Crystal & Symmetry & System & experimental value & Method & Remark & Result \\
\hline
ScRhSi$_{3}$(100) & Cmmm & 3.9 Å film & - & HSE12s & doubtful: it includes the strain energy of another functional's geometry & surface energy per unit area 1.62 J/m2 \\
Cu2GeS2Te & Imm2 & - & - & HSEsol & - & calculated band-gap energy 0.98 eV \\
TiNbMo4 & Cmmm & - & - & PET-OMat-S (machine-learned potential) & - & G$_{H}$ 73.22 GPa; VRH Young's modulus 196.8 GPa; ν$_{VRH}$ 0.344; aggregate compressional wave velocity V$_{P}$ 5.854 km s⁻¹; isotropic aggregate V$_{S}$ 2.858 km s⁻¹; elastic Debye temperature θ$_{D}$ 377.8 K \\
Y$_{2}$Ni$_{3}$ZnGe$_{4}$ & P$\bar{4}$m2 & In-for-Zn substitution, 1 in 4 & - & r2SCAN+SOC & doubtful: it includes the strain energy of another functional's geometry & substitution energy E$_{sub}$ 0.68 eV \\
TiNi2CuAl2 & Amm2 & (010) surface, 4.2 Å film & - & HISS & doubtful: it includes the strain energy of another functional's geometry & surface energy per unit area 1.67 J/m2 \\
K$_{2}$HOBr & P2$_{1}$/m & - & - & r²SCAN & - & shortest interatomic distance d$_{min}$ 0.968 angstrom \\
ZrTa$_{2}$Ir$_{9}$ & P4/mmm & neutral Ir on the Ta site, 24-atom cell, from the pure elements & - & OFR2 & doubtful: it includes the strain energy of another functional's geometry & E$_{f}$ 3.71 eV \\
GaP (gallium phosphide) & R$\bar{3}$m & neutral vacant P site, 28-atom cell, P-rich & - & r²SCAN & - & E$_{f}$ 3.00 eV \\
Y$_{2}$Pt$_{6}$Si(0001) & R$\bar{3}$m & 17.3 Å film & - & PET-OMAD-S (machine-learned potential) & - & surface energy per unit area 1.01 J/m2 \\
Ti2CSb & R-3m & (11-20) surface, 6.4 Å film & - & r²SCAN & - & mean nearest-neighbor separation 2.272 angstrom; geometric slab thickness excluding atomic radii 5.384 angstrom; shortest interatomic distance d$_{min}$ 2.035 angstrom \\
HfGeTe & P4/nmm & (100) surface, 9.6 Å film & - & rev-vdW-DF2 & - & work function φ 4.51 eV \\
Ga$_{2}$Al$_{2}$B$_{3}$As$_{7}$ & I$\bar{4}$m2 & S-for-As substitution (site 1 of 4), 7.14% S & - & PBEsol & doubtful: the moment doesn't fit the electron count, so bands are partly filled on this k-mesh & net spin magnetisation per cell 0.528 μ_B; max. atomic spin moment m$_{s}$ 0.148 μ_B \\
NpCu$_{2}$Ge$_{2}$(100) & I4/mmm & 4.0 Å film & - & LDA & - & DOS within ~0.2 eV of E$_{F}$ 2.331 states/eV per atom; spin polarization near the Fermi level 87.18 %; max. atomic spin moment m$_{s}$ 3.700 μ_B \\
ZrTiNbN$_{3}$ & C2/c & - & - & HSE12s & - & DOS within ~0.4 eV of E$_{F}$ 0.336 states/eV per atom \\
Gd3AlO6 & Cmc21 & neutral Cu interstitial, 40-atom cell, from the pure elements & - & MS-PBEl & doubtful: it includes the strain energy of another functional's geometry & E$_{f}$ 5.01 eV \\
half-Heusler MnPtSn & - & - & a = 6.263 Å (diffraction) & r²SCAN & - & a-axis length 6.209 angstrom; crystal density 10.23 g cm⁻³; mean nearest-neighbor separation 2.688 angstrom; avg. distance from Mn to its 4 NNs 2.688 angstrom \\
Ge$_{2}$PtS$_{2}$Te$_{2}$ & C2/m & - & - & rVV10 & - & G$_{H}$ 22.62 GPa; VRH Young's modulus 56.97 GPa; ν$_{VRH}$ 0.259 \\
MgRh$_{2}$In & Fm$\bar{3}$m & - & - & PBEsol+DMFT & - & largest long-lived d-shell local moment in the paramagnetic state 0.055 μ_B; largest instantaneous d-electron local moment 1.085 μ_B \\
stannite copper cadmium germanium selenide & I$\bar{4}$2m & Ag-for-Cu substitution, 1 in 8 & undoped Cu2CdGeSe4 (α, stannite type, I-42m): band gap 1.2 eV & HSEsol+SOC & - & calculated width of the largest electronic gap close to E$_{F}$ 0.821 eV; calculated electronic gap between occupied and empty levels 0.821 eV \\
Mg$_{3}$Zn$_{2}$In & - & (110) slab, about 9 Å thick (on the ordered crystal's own axes), with Ca for the outermost Mg & - & HSE06 & - & calculated band-gap energy 0.00 eV \\
Nb$_{5}$Ge$_{2}$Sb & Fmmm & As-for-Sb substitution, 1 in 4 & - & HSE06 & - & substitution energy E$_{sub}$ -0.78 eV \\
stannite Cu$_{2}$ZnSiTe$_{4}$ & I$\bar{4}$2m & Br-for-Te substitution, 1 in 16 & - & PBEsol & doubtful: the moment doesn't fit the electron count, so bands are partly filled on this k-mesh & net spin magnetisation per cell 0.851 μ_B; max. atomic spin moment m$_{s}$ 0.210 μ_B \\
tetradymite-type Sb$_{2}$SeTe$_{2}$ & - & Au-for-Sb substitution, 1 in 14 & - & rVV10 & - & substitution energy E$_{sub}$ 1.29 eV \\
ordered PbSe$_{0.6}$Te$_{0.4}$(010) & Immm & 9.4 Å film & - & HISS+SOC & - & electron affinity (EA) 4.44 eV \\
NbPtSi(001) & Pnma & 14.7 Å film & - & HSE06 & - & calculated band-gap energy 0.00 eV \\
RuZn$_{4}$ & I4/m & Al-for-Zn substitution, 1 in 20 & - & PBEsol & - & DOS within ~0.4 eV of E$_{F}$ 0.394 states/eV per atom \\
Fe$_{2}$MnSnN & P4/mmm & Ga-for-Sn substitution, 12.5% Ga & - & vdW-DF & doubtful & DOS within ~0.4 eV of E$_{F}$ 0.982 states/eV per atom; spin polarization near the Fermi level -18.83 % \\
WRu6Al5 & Cmmm & (010) surface, 6.3 Å film & - & HSE06 & - & work function φ 4.70 eV \\
ordered ZrW$_{0.5}$Mo$_{0.5}$S$_{4}$ & Pm & - & - & r2SCAN+D3(BJ) & - & DOS within ~0.4 eV of E$_{F}$ 0.517 states/eV per atom \\
PtPdSe2S2 & C2/m & - & - & TPSS & doubtful: it includes the strain energy of another functional's geometry & ΔH$_{mix}$ relative to PtPdS$_{4}$ (C2/m) and PtPdSe$_{4}$ (C2/m) -3.500 meV atom⁻¹ \\
NiAlNO(101) & P4/nmm & 6.3 Å film & - & PBEsol & - & surface energy per unit area 0.72 J/m2 \\
Ni$_{6}$SiSb & P4/mmm & Cu-for-Si substitution, 1 in 4 & - & rMS-RPBEl & - & DOS within ~0.4 eV of E$_{F}$ 0.750 states/eV per atom \\